DFT results

crystal  symmetry  system  functional  remark  result  experiment
ScAlO3  Cm  -  DFT (PBE)  -  cell volume per atom 11.1 Å³ per atom  ScAlO3 (Pnma): volume = 9.30 Å³/atom (283 K, diffraction)
SrAl2ZrO6  I-42m  at 5 GPa  DFT (PBEsol)  -  relative change in volume ΔV/V_0 -2.403 %  -
ordered GaSe₀.₅S₀.₅  -  2D form, biaxially strained in plane by -1%  DFT (PBEsol)  -  average nearest-neighbor distance ⟨d_NN⟩ 2.398 angstrom; vertical distance between the top and bottom atoms 4.765 angstrom; minimum distance from Ga to its nearest neighbors 2.359 angstrom; largest Ga–ligand distance in the first coordination shell 2.443 angstrom  -
Ru-Cu-Ga compound RuCuGa₄  No. 47  ε_biax = +0.75% in the (001) plane  MACE-MPA-0 (machine-learned potential)  -  strain energy 0.779 meV/atom; average in-plane stress (tensile positive) 1.037 GPa  -
AlWCO  No. 156  -  r2SCAN meta-GGA  -  N(E) within ~0.2 eV of E_F 0.409 states/eV per atom; mean magnitude of the group velocity on the Fermi surface 3.368 10⁵ m/s  -
Sn₂Ge₂Se₃Te  No. 6  -  GLLB-SC  -  CBM effective mass 0.36 mₑ  -
otavite (CdCO3)  R-3c  -  DFT (PBE)  without LO-TO splitting  ω_max(Γ) 1354 cm⁻¹  highest zone-centre phonon = 1393 cm⁻¹ (powder, Raman at ambient conditions)
ordered Ga₀.₅Al₀.₅N  No. 123  -  PET-MAD-S 1.6 (machine-learned potential)  -  cell volume per atom 8.8 Å³ per atom  -
lanthanum yttrium scandium oxide (LaY₂ScO₆)  No. 156  -  HSEsol  -  theoretical band gap 5.12 eV  -
ordered ZnS₀.₂₅Se₀.₇₅  No. 123  -  PBE+SOC  doubtful  N(E) within ~0.2 eV of E_F 0.179 states/eV per atom  -
Zr₃S₄Se₂  No. 164  -  HSE06 hybrid DFT  -  theoretical E_g^dir 1.754 eV  -
Bi4Se3Te3  Pm  -  DFT (PBEsol)  -  ΔE_f -0.25 eV per atom  -
scandium indium nitride (Sc₂InN₃)  No. 164  [0001] axis strained by +2%, remaining dimensions unchanged  DFT (PBE)  -  CBM effective mass 0.52 mₑ  -
HfSiC2  P3m1  -  DFT (PBE)  -  theoretical E_g^dir 0.824 eV  -
niobium tungsten molybdenum sulfide (NbWMo₂S₈)  No. 25  ε_biax = -3% in the (010) plane  r²SCAN+D3(BJ)  -  cell length a 3.114 angstrom; b lattice parameter 12.32 angstrom; unit cell dimension c 5.403 angstrom; calculated density 5.806 g/cc; average nearest-neighbor distance ⟨d_NN⟩ 2.391 angstrom; minimum distance from S to its nearest neighbors 2.385 angstrom  -
Co-Cu compound CoCu  No. 194  ε_biax = +0.5% in the (0001) plane  AM05  -  magnetization M 0.76 μ_B/atom  -
HfZr3S8  P-42m  at 6 GPa  HSE06@PBE  -  theoretical E_g^dir 2.034 eV  -
laurite (ruthenium(IV) sulfide)  -  9 GPa  GLLB-SC  -  CBM effective mass 0.41 mₑ  -
Hf₂TiS₃Se₃  No. 156  ε_biax = -2.4% in the (0001) plane  PBE+D3(BJ)  -  out-of-plane strain ε_⊥ for the (0001) orientation 1.052 %  -
rock-salt tantalum(IV) carbide  No. 225  -  DFT (PBE)  -  stiffness matrix element C44 176.9 GPa; Poisson's ratio (Voigt–Reuss–Hill average) 0.227; longitudinal acoustic velocity (polycrystalline average) 6.576 km/s; speed of sound (shear waves, polycrystal) 3.910 km/s; Debye temperature derived from elastic moduli 576.0 K  C44 = 190 GPa (B1, single crystal, neutron data), Poisson's ratio = 0.24 (face centered cubic), Debye temperature = 489 K (calorimetric, computed per mole of metal atoms only, low-temperature specific heat)
Ga3AlP3As  Cm  -  PET-OMAD-S+D3(BJ) (machine-learned potential)  -  cell volume per atom 20.2 Å³ per atom  -
europium digermanide  No. 191  -  r2SCAN meta-GGA  doubtful  N(E) within ~0.2 eV of E_F 0.794 states/eV per atom; spin polarization P close to the Fermi level 53.62 %  -
TiRuO4  Pmn21  -2.25% uniaxial strain along [001], other dimensions held  DFT (PBEsol)  doubtful  N(E) within ~0.4 eV of E_F 0.412 states/eV per atom  -
IrCu  R-3m  -  revTPSS  doubtful: it includes the strain energy of another functional's geometry  relative energy E_rel (reference: P1̄ structure) -398.3 meV/atom  -